Task: estimate the LDA+SOC result for cubic Fe3Si (Fm-3m, #225) (uniaxially strained by -1.6% along [001]).
Answer: electronic density of states near the Fermi level (within about 0.2 eV) 0.989 states/eV per atom, largest on-site spin moment 2.422 Bohr magnetons and maximum absolute site-resolved orbital moment m_orb 0.051 Bohr magnetons
Measurements on unstrained Fe3Si (DO3 ordered, Fm-3m) find an ordered moment of 1.35 μB (for Fe, polarized neutron diffraction).

Task: estimate the PET-OMat-S (machine-learned potential) result for HgMn3SeTe3 (P3m1) (remark: not the ground state).
Answer: formation energy per atom -0.2 eV per atom

Task: estimate the EAM (force field) result for MoSi2-type Zr2Pd (+3% [110]/[001] shear strain) (remark: without LO-TO splitting).
Answer: top zone-centre optical mode 185 cm-1

Q: What does PET-OMat-S (machine-learned potential) give for rhombohedral Li4SrSb2 (R-3m, #166)?
A: The K_0 is 30 GPa.

Q: What does DFT-HSE06 give for ZrMo3Ge2 (I4mm)?
A: The calculated bandgap is 0.0 eV.

Q: What does DFT-PBEsol give for half-Heusler VFeSb (under uniaxial strain of +1.5% in the [001] direction, other dimensions fixed)?
A: The average distance from each atom to its closest neighbor is 2.490 Å, the shortest V–neighbor distance in the first coordination shell is 2.490 Å and the maximum first-shell bond length around vanadium is 2.490 Å.

Q: What does rMS-RPBEl give for orthorhombic Cs2Rb2AuBr3 (Cmmm, #65)?
A: The atomic volume is 53 A^3/atom.

Q: What does rVV10 give for monoclinic Hf2TeSe4S2 (C2, #5) (remark: doubtful)?
A: The m_e* is 1.03 m0.

Task: estimate the DFT-PBEsol result for HfZrCoNi (Amm2) (-2% biaxial strain in the (001) plane).
Answer: electronic density of states near the Fermi level (within about 0.2 eV) 0.755 states/eV per atom, mean magnitude of the group velocity on the Fermi surface 3.158 10⁵ m/s, strain energy 6.162 meV/atom and half-trace of the in-plane stress tensor (compression negative) -3.537 GPa

Task: estimate the SCAN result for orthorhombic Ta2W2CN3 (Pmm2, #25) (remark: doubtful: it includes the strain energy of another functional's geometry).
Answer: formation energy per atom -0.5 eV per atom

Q: What does optB86b-vdW give for Heusler MnRh2Ge?
A: The net spin moment is 1.2 μB/atom.
When MnRh2Ge (Fm-3m) is measured, the saturation moment per atom is 1.07 μB (L2_1).

Q: What does BEEF-vdW give for AlB2-type TaB2 (+2.4% (10-10) biaxial strain) (remark: doubtful; without LO-TO splitting)?
A: The top zone-centre optical mode is 803 cm-1.

Task: estimate the evGW0@PBEsol result for triclinic K4PdP2S8 (P-1, #2).
Answer: calculated minimum direct energy gap 3.683 eV

Q: What does DFT-PBEsol give for monoclinic AgPbBi (C2/m, #12) (remark: doubtful: the cells may differ in a second way, such as a distortion that only some of them made, so their differences needn't come from the stated change)?
A: The electronic density of states near the Fermi level (within about 0.2 eV) is 0.295 states/eV per atom.

Q: What does WC give for tetragonal CsNaHgTe2 (I-4m2, #119)?
A: The K_0 is 19 GPa.

Task: estimate the r2SCAN+SOC result for LaScSe2 (R3m).
Answer: electronic density of states near the Fermi level (within about 0.2 eV) 0.384 states/eV per atom and mean magnitude of the group velocity on the Fermi surface 3.092 10⁵ m/s

Q: What does N12 give for rhombohedral Sr2ScNbO6 (R-3, #148) (using the Sr2ScBiO6 cell parameters)?
A: The ε_∞ (isotropic average) is 4.869, the isotropically averaged refractive index n(λ → ∞) is 2.207 and the birefringence Δn (n_e − n_o) is -0.018.

Task: estimate the DFT-r2SCAN result for SrRu2P2 (Fmmm).
Answer: electronic density of states near the Fermi level (within about 0.4 eV) 0.328 states/eV per atom and maximum zone-centre vibrational frequency of the computational cell 407.9 cm-1

Q: What does MACE-MPA-0 (machine-learned potential) give for tetragonal Ag3GeS4 (I-42m, #121)?
A: The K_0 is 48 GPa.

Q: What does DFT-r2SCAN give for HfPtZn (P-62m)?
A: The electronic density of states near the Fermi level (within about 0.4 eV) is 0.549 states/eV per atom and the maximum zone-centre vibrational frequency of the computational cell is 203.7 cm-1.

Task: estimate the DFT-PBEsol result for rhombohedral PbHfO3 (R3m, #160) (-1.5% (0001) biaxial strain).
Answer: strain energy 5.921 meV/atom and half-trace of the in-plane stress tensor (compression negative) -4.404 GPa

Task: estimate the HSE06+D3(BJ) result for triclinic ordered MoOBr0.5Cl3.5 (P1, #1).
Answer: K_0 11 GPa

Q: What does DFT-HSE06 give for rhombohedral Rb2KAu3Bi2 (R-3m, #166) (at a pressure of 2 GPa)?
A: The length of lattice vector a is 6.319 Å, the cell length c is 21.94 Å, the theoretical density is 8.004 g cm⁻³ and the average distance from each atom to its closest neighbor is 3.091 Å.

Task: estimate the DFT-PBEsol result for Ba2SrAl2As4 (C2/m).
Answer: formation energy per atom -1.0 eV per atom